r2SCAN run on chalcopyrite AlLiTe2 finished: high-frequency dielectric constant ε∞ (r2SCAN) = 5.60
r2SCAN run on BaPb4P3O13H in P6_3, no. 173 finished: mass density = 6.46 g/cm^3, energy relative to the most stable decomposition products = 2 meV per atom, cohesive energy = 5.03 eV per atom
the learned potential PET-MAD, at its own relaxed structure and not DFT's run on GaPtGe in F-43m, no. 216 finished: equilibrium volume predicted by a machine-learned interatomic potential = 17.59 Å³/atom, formation energy ΔEf with structures relaxed and evaluated by a machine-learned interatomic potential = -0.476 eV per atom, MLIP energy above competing phases (MLIP-relaxed structures) = 11 meV per atom
r2SCAN+rVV10 run on SrCuN in P42/mmc finished: formation energy = -0.6 eV per atom
r2SCAN+rVV10 run on Hg2Pd3 in I4/mmm, no. 139 finished: magnetization M = 0.0 μB/atom
r2SCAN+rVV10 run on TiSe2O6 in P3, no. 143 finished: maximum phonon frequency ω_max at the Gamma point (no NAC) = 905 cm-1, wavenumber of the most intense Raman band in the 700–1400 cm⁻¹ region = 905 cm-1, Raman scattering efficiency of the strongest peak in the 700–1400 cm⁻¹ range = 17.6 10⁻⁹ per cm and steradian, combined scattering efficiency of all Raman peaks from 700 to 1400 cm⁻¹ (longitudinal optical phonons omitted) = 29.3 10⁻⁹ per cm and steradian, area of the most intense Raman band in the 700–1400 cm⁻¹ range as a percentage of the full-spectrum area = 1 %
HSE06 run on W2NaK3O8 in P-3m1, no. 164 finished: calculated band-gap energy = 6.5 eV
HSE06 run on Ti2Ag2P2S11 in Pnma, no. 62 finished: calculated band-gap energy = 1.6 eV
r2SCAN run on NH4LaS2O8 in P2_1/m, no. 11 finished: mean atomic volume = 11 Å³/atom
PBEsol run on Mg17Sr2 in R-3m, no. 166, wavelength: 350, thickness: 10 finished: lowest plasma energy ħω_p over all polarisations = 3.88 eV, second-highest principal plasma energy divided by the highest = 0.92, reflectance R at λ = 350 nm = 83 %, localized surface plasmon resonance quality factor −ε1/ε2 at 350 nm = 3.33, L* = 94, a* = 0.00
r2SCAN with the coupling to phonons run on CaSrBa2 in Fm-3m, no. 225 finished: electronic heat capacity coefficient γel (r2SCAN functional) = 24.99 mJ/(mol K²)
r2SCAN+rVV10 run on NbTaS in P4/nmm, no. 129 finished: solar absorptivity of a planar surface = 41 %, localized surface plasmon resonance quality factor −ε1/ε2 at 633 nm = 0.19, reflectance R at λ = 633 nm = 57 %
r2SCAN run on Mo3MgS4 in P1, no. 1 finished: formation energy = -1.0 eV per atom
r2SCAN run on PtCsP in P-6m2, no. 187 finished: mass density = 7.25 g/cm^3, energy relative to the most stable decomposition products = 165 meV per atom, cohesive energy = 3.82 eV per atom, electronic density of states at the Fermi level N(EF) = 0.70 per eV per atom
PBEsol run on PtY in Cmcm, no. 63 finished: ρph(300 K) along the most conductive axis = 10.89 uOhm cm, resistivity anisotropy ρ_max/ρ_min = 2.40, resistivity due to phonon scattering at 77 K, calculated with Ziman's formula = 2.90 uOhm cm, phonon-limited (1/ρ)(dρ/dT) at T = 300 K = 0.35 % per K, τ_Drude(300 K) = 13.4 fs, PBEsol plasma energy = 4.98 eV
r2SCAN run on In2Si3B2O10 in Fdd2, no. 43 finished: mass density = 3.49 g/cm^3, energy relative to the most stable decomposition products = 74 meV per atom, cohesive energy = 5.98 eV per atom
G₀W₀@r2SCAN run on NbGaSr2O6 in I4/m, no. 87 finished: minimum direct gap from r²SCAN-based G₀W₀ = 5.46 eV, minimum direct gap minus fundamental gap from G0W0 on top of r2SCAN = 0.00 eV [experiment: band gap 3.8 eV (powder, diffuse reflectance)]
r2SCAN+rVV10 run on CsAg2PS4 in I222 finished: mass density = 4.19 g/cm^3, cohesive energy = 3.45 eV per atom
r2SCAN run on RaLiCl3 in I4/mcm, no. 140 finished: ε_inf = 3.12, wavenumber of the lowest optical phonon at the Γ point = 27 cm-1, top of the phonon spectrum at Γ with the LO–TO correction applied = 333 cm-1, average frequency of the IR-active modes = 79 cm-1
r2SCAN run on Zr2BP in R-3m, no. 166 finished: mass density = 5.62 g/cm^3, energy relative to the most stable decomposition products = 135 meV per atom, cohesive energy = 6.37 eV per atom, electronic density of states at the Fermi level N(EF) = 0.17 per eV per atom
HSE06 run on ThO4C in Amm2, no. 38 finished: mean atomic volume = 12 Å³/atom
r2SCAN+D4 run on ordered LiI0.4Br0.6 in C2/m, no. 12 finished: formation energy = -1.6 eV per atom
r2SCAN run on TiSCl in Pmmn, no. 59, wavelength: 443, thickness: 10 finished: lowest plasma energy ħω_p over all polarisations = 0.56 eV, optical transmission window width above the lowest-energy plasmon = 0.00 eV, reflectance R at λ = 443 nm = 27 %, localized surface plasmon resonance quality factor −ε1/ε2 at 443 nm = 0.00, L* = 55, a* = -2
r2SCAN, of the electrons alone, at long wavelengths run on KBS2 in R-3c, no. 167 finished: birefringence Δn = 0.349, refractive index n = 1.858
r2SCAN run on Fe2P-type Pt2Ge finished: width of the spectral range with hyperbolic behavior = 0.19 eV, chroma C* = 3, L* = 81, a* = -2, b* component in CIE L*a*b* color space = 3, lowest plasma energy ħω_p over all polarisations = 3.80 eV
r2SCAN run on AgSrH in Cmcm, no. 63 finished: formation energy = -0.4 eV per atom
r2SCAN run on calcite-type AlBO3 finished: calculated minimum direct energy gap = 6.95 eV
r2SCAN, of the electrons alone, at long wavelengths run on SnKAs in P6_3mc, no. 186 finished: birefringence Δn = 0.666
r2SCAN run on AgSbP2Se6 in R-3, no. 148 finished: formation energy = -0.2 eV per atom
r2SCAN run on anatase TiO2 in I41/amd finished: Fröhlich electron–LO-phonon coupling constant α for the conduction band = 1.51, large-polaron binding energy Ep (electrons) = 148.7 meV, Fröhlich hole–LO-phonon coupling constant α = 2.34, hole Fröhlich polaron binding energy E_pol = 235.7 meV, electronic dielectric constant used for the polaron calculation = 6.01, total (electronic + ionic) dielectric constant used for polaron modeling = 47.0
r2SCAN+rVV10 run on MgZnO4H4 in P-3m1, no. 164 finished: magnetization M = 0.0 μB/atom
r2SCAN run on ScAl2CON in R-3m finished: magnetization M = 0.0 μB/atom